Calculated properties

formula; symmetry; system; theory; remark; result; observed
SnInCu2Au2; I4mm; -; vdW-DF2; -; density of states N(E) averaged over approximately E_F ± 0.2 eV 0.394 states/eV per atom; -
Sb2ScAlO6; R3m; +0.75% shear strain between [1-100] and [0001]; r2SCAN; -; "average nearest-neighbour interatomic distance 1.955 angstrom; shortest center-to-vertex distance in the Sc coordination polyhedron 1.998 angstrom; longest Sc–neighbour distance in the first coordination sphere 2.268 angstrom"; -
LaCl2I; R-3m; -; HSE06+D3(BJ); -; "calculated minimum vertical band gap 3.783 eV; directional harmonic mean hole mass ⟨1/m_h*⟩⁻¹ 1.358 m_0; G_VRH 8.31 GPa; aggregate Young's modulus Y (VRH) 22.95 GPa; elastic modulus C11 67.39 GPa; elastic modulus C12 57.37 GPa"; -
gadolinium pyrosilicate; C2/m; +0.75% (100) biaxial strain; MACE-MPA-0 (machine-learned potential); -; atomic volume 13.9 A^3/atom; unstrained Gd2Si2O7 (P-1): volume 12.29 Å³/atom (diffraction)
Rh7V; Fm-3m; -; WC; -; density of states N(E) averaged over approximately E_F ± 0.2 eV 0.975 states/eV per atom; -
ordered Mg0.4Zn0.6Se0.6S0.4; Cm; -; MACE-MPA-0+D3(BJ) (machine-learned potential); -; "G_VRH 22.77 GPa; aggregate Young's modulus Y (VRH) 60.91 GPa; Γ-point frequency of the computational cell's topmost phonon branch 346.0 cm⁻¹; Poisson's ratio from the Hill-averaged bulk and shear moduli 0.337; polycrystalline P-wave velocity 4.817 km/s; polycrystalline transverse sound velocity 2.386 km/s"; -
CaGe4O9; C2; -; MACE-MPA-0 (machine-learned potential); -; softest optical mode frequency at q = 0 (negative if unstable) 100.0 cm⁻¹; -
Zn2AuBa; R-3m; using the BaPdZn2 cell parameters; HSE06; -; calculated energy gap 0.00 eV; -
HfTiSi; P4/nmm; -; PBEsol; -; density of states N(E) averaged over approximately E_F ± 0.2 eV 0.817 states/eV per atom; -
CuAgSb; F-43m; -4.5% (001) biaxial strain, out-of-plane dimension fixed; LDA+SOC; -; calculated energy gap 0.00 eV; -
ordered WS1.5Te0.5; Imm2; -; r2SCAN+rVV10; -; directional harmonic mean hole mass ⟨1/m_h*⟩⁻¹ 1.550 m_0; -
In3Ga2AlP2As4; P1; -; SCAN+rVV10; -; calculated energy gap 0.97 eV; -
Ag2SrSe2; P-3m1; -; PBEsol; -; "elastic modulus C13 39.30 GPa; elastic modulus C33 85.83 GPa; elastic modulus C44 10.29 GPa; Poisson's ratio from the Hill-averaged bulk and shear moduli 0.363; polycrystalline P-wave velocity 3.513 km/s; polycrystalline transverse sound velocity 1.630 km/s"; -
PbHgCu2S4; I-42m; -; PET-OMAD-S (machine-learned potential); -; softest optical mode frequency at q = 0 (negative if unstable) 44.86 cm⁻¹; -
Na3Fr2Cl5; C2/m; -; HSE06; -; atomic volume 31.8 A^3/atom; -
Ru7Co; Fm-3m; -; MACE-MPA-0 (machine-learned potential); -; atomic volume 13.6 A^3/atom; -
bismuth tantalate; C2/c; -; r2SCAN; -; Γ-point frequency of the computational cell's topmost phonon branch 764.3 cm⁻¹; -
wurtzite beryllium oxide; P63mc; +2% uniaxial deformation along [11-20]; MACE-MPA-0 (machine-learned potential); -; "E_strained − E_unstrained 2.797 meV per atom; uniaxial tensile stress (negative in compression) 6.232 GPa"; -
NiZrTi2; P4/mmm; -; HSE06; -; softest optical mode frequency at q = 0 (negative if unstable) 118.0 cm⁻¹; -
Ti2FeLiO6; R3; -; r2SCAN+rVV10; not the ground state; "directional harmonic mean hole mass ⟨1/m_h*⟩⁻¹ 2.018 m_0; maximum local spin moment 4.013 μ_B"; -
Sr3PbS4; P4/mmm; using the BaSr3S4 cell parameters; PBEsol; doubtful: two programs disagree under PBEsol; softest optical mode frequency at q = 0 (negative if unstable) -49.69 cm⁻¹; -
MoLi3O3F3; R3; at a pressure of 4.5 GPa; PBEsol; without LO-TO splitting; highest phonon wavenumber at q = 0 (without LO–TO splitting) 933 cm⁻¹; -
HgPbS2; Pmc21; -; HSE06; -; calculated minimum vertical band gap 2.126 eV; -
half-Heusler CoZrAs; -; +2.4% (001) biaxial strain; PET-OMat-S (machine-learned potential); -; atomic volume 17.1 A^3/atom; -
GaRbBr2Cl; P-1; -; r2SCAN; -; total (electronic + ionic) dielectric constant 5.4; -
LaY; P-6m2; -; HSE06; -; "density of states N(E) averaged over approximately E_F ± 0.2 eV 1.570 states/eV per atom; average electron speed at the Fermi level 2.495 10⁵ m/s"; -
AuAgTi; I4mm; -; PET-OMat-S (machine-learned potential); -; "elastic modulus C11 141.4 GPa; elastic modulus C12 145.9 GPa; elastic modulus C13 94.65 GPa; elastic modulus C33 225.7 GPa; elastic modulus C44 64.79 GPa"; -
C15 LaPt2; Fd-3m; -; r2SCAN; -; "volumetric mass density 14.69 g/cc; average nearest-neighbour interatomic distance 2.924 angstrom; lattice parameter a 7.821 angstrom; average of the 6 shortest interatomic distances from the Pt site 2.765 angstrom"; a = 7.774 Å (diffraction)
ordered PbSe0.8Te0.2; C2/m; -; PBEsol; doubtful: the gap is so narrow that the bands may be inverted; directional harmonic mean hole mass ⟨1/m_h*⟩⁻¹ 0.100 m_0; -
Ta4CN; C2/m; -; SevenNet-0 (machine-learned potential); -; atomic volume 13.9 A^3/atom; -
rock-salt GaN; Fm-3m; -; LDA; doubtful: it includes the strain energy of another functional's geometry; E − E_WZ 442.7 meV per atom; -
ordered Zn0.25Cd0.75Se; P-43m; -; SCAN0; -; calculated energy gap 2.52 eV; -